Simulation summary

Within vdW-DF-cx, layered perovskite Sr2RuO4 (I4/mmm) is found to have an elastic tensor component C$_{33}$ of 253 GPa, an elastic tensor component C$_{44}$ of 63.8 GPa and an elastic tensor component C$_{66}$ of 61.1 GPa. Experiment gives it a C33 of 257.2 GPa (tetragonal layered perovskite, single crystal, 4 K, resonant ultrasound spectroscopy), a C44 of 69.5 GPa (tetragonal layered perovskite, single crystal, 4 K, resonant ultrasound spectroscopy) and a C66 of 65.5 GPa (tetragonal layered perovskite, single crystal, 4 K, resonant ultrasound spectroscopy).